DFT results

| crystal | space group | case | theory | result | experiment |
|---|---|---|---|---|---|
| Ni3 Ta2 | P4/nmm, #129 | +0.5% biaxial strain in the (001) plane | DFT-r2SCAN | lattice parameter a 3.161 Å; length of lattice vector c 13.56 Å; ρ 13.18 g/cm3; mean NN distance 2.583 Å; minimum distance from Ni to its nearest neighbors 2.582 Å; longest Ni bond length in the first coordination shell 2.618 Å | - |
| Cs1 La2 O4 Rb1 | P-6m2, #187 | - | DFT-PBEsol | lattice parameter a 3.721 Å; length of lattice vector c 13.26 Å; ρ 5.848 g/cm3; mean NN distance 2.594 Å | - |
| GdYP2 | R-3m | -2.4% biaxial strain in the (0001) plane | DFT-PBEsol | lattice parameter a 3.884 Å; length of lattice vector c 19.87 Å; ρ 5.911 g/cm3; mean NN distance 2.785 Å; minimum distance from P to its nearest neighbors 2.782 Å; longest P bond length in the first coordination shell 2.793 Å | - |
| C18H12F4 | P-1 | +2% uniaxial strain along [010] | HSE06+D3 | lattice parameter a 6.637 Å; b-axis lattice constant 7.445 Å; length of lattice vector c 7.453 Å; ρ 1.463 g/cm3; mean NN distance 1.165 Å; minimum distance from C to its nearest neighbors 1.079 Å | C18H12F4 (P-1): a = 6.752, b = 7.414, c = 7.515 Å (single crystal, 183 K, single-crystal X-ray diffraction, on the paper's own axes) |
| Cr5NiS8 | P2/m | - | DFT-r2SCAN | lattice parameter a 6.058 Å; b-axis lattice constant 3.460 Å; length of lattice vector c 11.19 Å; ρ 4.073 g/cm3; mean NN distance 2.397 Å; conventional unit cell angle β 91.24 ° | - |
| Ge4SeTe3 | Pmc21 | +3% biaxial strain in the (001) plane | r²SCAN+rVV10 | lattice parameter a 8.498 Å; b-axis lattice constant 4.376 Å; length of lattice vector c 12.03 Å; ρ 5.587 g/cm3; mean NN distance 2.696 Å; minimum distance from Se to its nearest neighbors 2.556 Å | - |
| Al1 Fe4 Si2 V1 | R3m, #160 | -2.4% uniaxial strain along [0001] | DFT-r2SCAN | lattice parameter a 3.949 Å; length of lattice vector c 37.65 Å; ρ 7.005 g/cm3; mean NN distance 2.317 Å; minimum distance from Fe to its nearest neighbors 2.268 Å; longest Fe bond length in the first coordination shell 2.820 Å | - |
| RbAlSe2O8 | P-3m1 | at 8 GPa | DFT-r2SCAN | lattice parameter a 5.174 Å; length of lattice vector c 6.925 Å; ρ 4.120 g/cm3; mean NN distance 1.735 Å | - |
| Y2SnC | P63/mmc | -2.4% uniaxial strain along [11-20] | DFT-r2SCAN | lattice parameter a 3.633 Å; length of lattice vector c 15.77 Å; ρ 5.773 g/cm3; mean NN distance 2.681 Å; minimum distance from Sn to its nearest neighbors 3.329 Å; longest Sn bond length in the first coordination shell 3.633 Å | - |
| Ni1 Pd1 Sn8 | C222, #21 | - | DFT-r2SCAN | lattice parameter a 6.374 Å; b-axis lattice constant 11.57 Å; length of lattice vector c 6.369 Å; ρ 7.881 g/cm3; mean NN distance 2.721 Å | - |
| In7P2As3Sb2 | R3m | - | DFT-r2SCAN | lattice parameter a 4.368 Å; length of lattice vector c 75.11 Å; ρ 5.356 g/cm3; mean NN distance 2.636 Å | - |
| Li2 Na2 O2 S2 Zr1 | C2/m, #12 | - | DFT-HSE06 | lattice parameter a 11.93 Å; b-axis lattice constant 3.394 Å; length of lattice vector c 8.296 Å; ρ 3.035 g/cm3; mean NN distance 2.188 Å; conventional unit cell angle β 126.3 ° | - |
| Nb1 O4 V1 | P-421m, #113 | - | DFT-r2SCAN | lattice parameter a 4.679 Å; length of lattice vector c 6.036 Å; ρ 5.223 g/cm3; mean NN distance 1.962 Å; shortest V nearest-neighbor distance 1.968 Å | - |
| Ir1 Ni5 | P-62m, #189 | - | DFT-PBEsol | lattice parameter a 4.333 Å; length of lattice vector c 4.104 Å; ρ 12.09 g/cm3; mean NN distance 2.496 Å; minimum distance from Ni to its nearest neighbors 2.491 Å; longest Ni bond length in the first coordination shell 2.523 Å | - |
| Co2 Fe1 Ga2 Ir2 Mn1 | P-4m2, #115 | - | DFT-r2SCAN | lattice parameter a 4.175 Å; length of lattice vector c 5.900 Å; ρ 12.15 g/cm3; mean NN distance 2.547 Å | - |
| Al1 Sn1 V6 | Pm-3, #200 | - | DFT-r2SCAN | lattice parameter a 4.860 Å; ρ 6.528 g/cm3; mean NN distance 2.376 Å | - |
| Co3 Si5 W1 | I-4m2, #119 | +1.6% biaxial strain in the (001) plane | DFT-r2SCAN | lattice parameter a 3.866 Å; length of lattice vector c 16.09 Å; ρ 6.921 g/cm3; mean NN distance 2.338 Å; minimum distance from W to its nearest neighbors 2.354 Å; longest W bond length in the first coordination shell 2.354 Å | - |
| ε-Bi2O3 | Pccn | - | DFT-r2SCAN | lattice parameter a 5.082 Å; b-axis lattice constant 12.69 Å; length of lattice vector c 5.604 Å; ρ 8.561 g/cm3; mean NN distance 2.118 Å | a = 4.955, b = 12.73, c = 5.585 Å (293 K, diffraction, on the paper's own axes); Bi2O3 (monoclinic, P21/c): density = 9.04 g/cm³ |
| WO3 | Pbcn | - | DFT-HSE06 | lattice parameter a 7.589 Å; b-axis lattice constant 7.701 Å; length of lattice vector c 7.551 Å; ρ 6.979 g/cm3; mean NN distance 1.774 Å; minimum distance from W to its nearest neighbors 1.761 Å | density = 7160 kg/m³, or 7.16 g/cm³ (orthorhombic, 298 K) |
| titanium tritelluride | P21/m, #11 | +1.5% uniaxial strain along [100] | r²SCAN+D3(BJ) | lattice parameter a 5.977 Å; b-axis lattice constant 3.739 Å; length of lattice vector c 9.920 Å; ρ 6.535 g/cm3; mean NN distance 2.812 Å; minimum distance from Te to its nearest neighbors 2.807 Å | - |
| Ga1 In1 Te2 | I4/mcm, #140 | - | DFT-PBEsol | lattice parameter a 8.237 Å; length of lattice vector c 6.694 Å; ρ 6.430 g/cm3; mean NN distance 2.831 Å | - |
| Rb2NaCoH6 | P-3m1 | - | DFT-HSE06 | lattice parameter a 5.957 Å; length of lattice vector c 5.461 Å; ρ 2.562 g/cm3; mean NN distance 1.888 Å; minimum distance from Rb to its nearest neighbors 2.826 Å; longest Rb bond length in the first coordination shell 3.009 Å | - |
| As1 Ir1 Te1 | Pca21, #29 | - | DFT-HSE06 | lattice parameter a 6.166 Å; b-axis lattice constant 6.174 Å; length of lattice vector c 6.166 Å; ρ 11.17 g/cm3; mean NN distance 2.522 Å; minimum distance from Te to its nearest neighbors 2.596 Å | As1 Ir1 Te1 (pyrite-type derivative): density = 11.19 g/cm³ (298 K, X-ray density) |
| MoIr | Pnma | - | DFT-r2SCAN | lattice parameter a 9.615 Å; b-axis lattice constant 4.427 Å; length of lattice vector c 5.568 Å; ρ 16.15 g/cm3; mean NN distance 2.714 Å; minimum distance from Ir to its nearest neighbors 2.707 Å | - |